Computed values

DFT-PBEsol gives CdTe (cadmium telluride) a volume of 34 Å³/atom. As measured, it has a volume of 34.01 Å³/atom (diffraction).